Ag₃PS₄ (space group Pmn2₁)
functional: r2SCAN
remark: without LO-TO splitting
maximum zone-center phonon frequency (no LO-TO splitting): 533 1/cm

AlC₂Mo₂Ti (space group P6₃/mmc)
functional: PET-MAD-S 1.6 (machine-learned potential)
remark: without LO-TO splitting
maximum zone-center phonon frequency (no LO-TO splitting): 647 1/cm
experiment: highest zone-centre phonon = 704.2 cm⁻¹ (powder, Raman)

Cl₂Cs₂I₂Mg (space group I4/mmm), ε_[100] = -2.25%, uniaxial
functional: r²SCAN+D3(BJ)-ATM
remark: without LO-TO splitting
maximum zone-center phonon frequency (no LO-TO splitting): 213 1/cm

ReNCl4 (space group I4), at 2 GPa
functional: rVV10
remark: without LO-TO splitting
maximum zone-center phonon frequency (no LO-TO splitting): 976 1/cm

Pt4S2Se5Te (space group P3m1), +1% biaxial strain in the (0001) plane
functional: rVV10
remark: without LO-TO splitting
maximum zone-center phonon frequency (no LO-TO splitting): 278 1/cm

FeHf₂MnRu₄ (space group I4/mmm), at the lattice parameters of Ta₂MnFeRu₄
functional: PBEsol
remark: without LO-TO splitting
maximum zone-center phonon frequency (no LO-TO splitting): 263 1/cm

BaO₂Zn (space group P3₁21), ε_[11̄00] = -2%, uniaxial
functional: PET-MAD-S 1.6 (machine-learned potential)
remark: without LO-TO splitting
maximum zone-center phonon frequency (no LO-TO splitting): 648 1/cm

PbSc2RuO6 (space group R3), +2% biaxial strain in the (0001) plane, other dimensions held
functional: r2SCAN
remark: without LO-TO splitting
maximum zone-center phonon frequency (no LO-TO splitting): 603 1/cm

BrCsF₂ (space group Pnnm), P = 6 GPa
functional: r²SCAN+D4
remark: without LO-TO splitting
maximum zone-center phonon frequency (no LO-TO splitting): 454 1/cm

Pb₆SSe₅ (space group C2/m), +1% (100) biaxial strain
functional: r2SCAN
remark: without LO-TO splitting
maximum zone-center phonon frequency (no LO-TO splitting): 164 1/cm

BNTi₂ (space group Cmcm)
functional: PET-OMat-S (machine-learned potential)
remark: without LO-TO splitting
maximum zone-center phonon frequency (no LO-TO splitting): 820 1/cm

Ba₅Bi₂OTe (space group P4/mmm)
functional: r2SCAN
remark: without LO-TO splitting
maximum zone-center phonon frequency (no LO-TO splitting): 210 1/cm

F₆MnZr (space group R3̄), at the lattice parameters of MnVF₆
functional: r2SCAN
remark: without LO-TO splitting
maximum zone-center phonon frequency (no LO-TO splitting): 621 1/cm

MgCuP (space group P4/nmm)
functional: PBEsol
remark: without LO-TO splitting
maximum zone-center phonon frequency (no LO-TO splitting): 344 1/cm

Al₃As₃Ga₂Sb₂ (space group Imm2)
functional: PET-MAD-S 1.6 (machine-learned potential)
remark: without LO-TO splitting
maximum zone-center phonon frequency (no LO-TO splitting): 368 1/cm

ordered Sn₀.₅Ge₀.₅ (space group Imm2)
functional: r2SCAN
remark: without LO-TO splitting
maximum zone-center phonon frequency (no LO-TO splitting): 250 1/cm

As₂Ga₄InP₃ (space group I4̄m2)
functional: GFN1-xTB (tight binding)
remark: without LO-TO splitting
maximum zone-center phonon frequency (no LO-TO splitting): 335 1/cm

AuNiSb₂ (space group P3̄m1)
functional: SevenNet-0 (machine-learned potential)
remark: without LO-TO splitting
maximum zone-center phonon frequency (no LO-TO splitting): 168 1/cm

NiAs-type STi, shear strain of +3% between the [112̄0] and [11̄00] directions
functional: r2SCAN
remark: without LO-TO splitting
maximum zone-center phonon frequency (no LO-TO splitting): 346 1/cm

cooperite (PtS)
functional: GFN1-xTB (tight binding)
remark: doubtful: it relaxed to a cell whose proportions differ from the given one's by over 8%; without LO-TO splitting
maximum zone-center phonon frequency (no LO-TO splitting): 371 1/cm

Ga₃Si₄Zn (space group Imm2)
functional: PBEsol
remark: without LO-TO splitting
maximum zone-center phonon frequency (no LO-TO splitting): 321 1/cm

Pd₅Ti₃ (space group P4/mmm), -1.6% (110) biaxial strain
functional: r2SCAN
remark: without LO-TO splitting
maximum zone-center phonon frequency (no LO-TO splitting): 274 1/cm

ordered Si₀.₃Ge₀.₇ (space group R3m), -1% (0001) biaxial strain
functional: PET-OMat-S (machine-learned potential)
remark: without LO-TO splitting
maximum zone-center phonon frequency (no LO-TO splitting): 466 1/cm

N₄Ti₄Zr (space group I4/m), -4.5% (001) biaxial strain
functional: GFN1-xTB (tight binding)
remark: without LO-TO splitting
maximum zone-center phonon frequency (no LO-TO splitting): 631 1/cm